Compound	Space group	Case	Functional	Remark	Result	expt.
CsF6GaZn	Imma, no. 74	-	HSE06	-	net moment 0.0 μB per atom	-
GeSbTi	P4/nmm, no. 129	-	r2SCAN	-	density 7.13 g/cm³; energy above competing phases -3 meV/atom; cohesive energy 4.15 eV/atom; states at Fermi level 0.41 per eV per atom	-
ClIrTe	Pmn21, no. 31	-	r2SCAN+D4	-	net moment 0.0 μB per atom	-
TlBaBiSnTe5	P3m1	-	r2SCAN+rVV10	-	net moment 0.0 μB per atom	-
Hf2NbV6	P-3m1	-	PBE	-	density 8.75 g/cm³; energy above competing phases 25 meV/atom; cohesive energy 5.78 eV/atom; states at Fermi level 2.26 per eV per atom	-
Ca2SbI	R-3m	-	HSE06	-	theoretical band gap 1.7 eV	-
Np2O6Sc	Immm, no. 71	-	r2SCAN	-	net moment 0.6 μB per atom	-
CoScTe	Pnma	-	r2SCAN	-	density 7.27 g/cm³; cohesive energy 4.24 eV/atom; states at Fermi level 0.267 per eV per atom	-
iron oxyhydroxide	Pna21, no. 33	-	PBE	-	volume 14 Å³ per atom	FeO(OH) (Cmc21): volume = 9.31 Å³/atom (diffraction)
cobalt chloride	Fm-3m, no. 225	-	r2SCAN+rVV10	-	net moment 0.0 μB per atom	-
AlCaO5Ta	C2/c, no. 15	-	an optimally tuned hybrid (PBE-based)	-	tuned share of exact exchange at short range 29.8 %; spread of the Wannier function that it's tuned on 1.05 Å²	-
Sr3Co2O5Cl2	I4/mmm	-	r2SCAN+U+rVV10	-	largest atomic moment 2.01 μB; magnetisation 0.26 T	-
As2CNTa4	P-3m1, no. 164	-	r2SCAN	-	energy of formation -0.7 eV per atom	-
Eu2InAlS5	Cm	-	r2SCAN+U, with Eu²⁺ and U = 5 eV	-	position of the lowest empty 4f level by r2SCAN+U 10.8 eV; position of the highest filled 4f level by r2SCAN+U 0.7 eV	-
Be3FeTc2	P63/mmc, no. 194	-	r2SCAN	-	volume 10 Å³ per atom	-
Cs2FeO5P	Pmn21, no. 31	-	r2SCAN+U	-	net moment 0.0 μB per atom	-
Al2Ca2N4Zn	P63/mmc, no. 194	-	r2SCAN	-	density 3.75 g/cm³; energy above competing phases 191 meV/atom; cohesive energy 4.57 eV/atom	-
Bi2Na3O12P3	P63/m, no. 176	-	r2SCAN	-	volume 14 Å³ per atom	-
AgMnF3	Pnma	-	r2SCAN	-	net moment 0.0 μB per atom	-
sodium tetrathiostannate	P-421c, no. 114	-	r2SCAN+rVV10	-	volume 23 Å³ per atom	-
KO3PdSm	C2/m, no. 12	-	PBE	4f moments left out	net moment 0.0 μB per atom	-
AlCs2F6Tl	Fm-3m, no. 225	start: r²SCAN	GW (G0W0@r2SCAN)	-	theoretical band gap 8.9 eV	-
Cr3Cs2S4	Cm, no. 8	-	r2SCAN+rVV10	-	density 3.84 g/cm³; energy above competing phases -14 meV/atom	-
NiTc3	P63/mmc, no. 194	-	r2SCAN	-	bulk modulus 307 GPa	-
CoCsF3	R-3m, no. 166	-	r2SCAN+U	-	energy of formation -2.7 eV per atom	-
LuMn2Te5	P4/nmm, no. 129	-	r2SCAN	-	volume 31 Å³ per atom	-
NbTe4	P4/mcc	-	r2SCAN+rVV10	-	volume 29 Å³ per atom	volume = 27.67 Å³/atom (diffraction)
Cl8FeNa6	Fm-3m, no. 225	-	r2SCAN+rVV10	-	net moment 0.0 μB per atom	-
F3TlV	P63mc, no. 186	-	r2SCAN+U	-	density 6.06 g/cm³; energy above competing phases 86 meV/atom	-
KNaO4S	P-3m1, no. 164	-	r2SCAN	-	density 2.72 g/cm³; energy above competing phases 34 meV/atom; cohesive energy 4.30 eV/atom	-
half-Heusler LuNiSb	F-43m, no. 216	-	r2SCAN	-	volume 20 Å³ per atom	volume = 20.04 Å³/atom (diffraction)
K2UTaO6	Fm-3m	-	r2SCAN	-	volume 14 Å³ per atom	-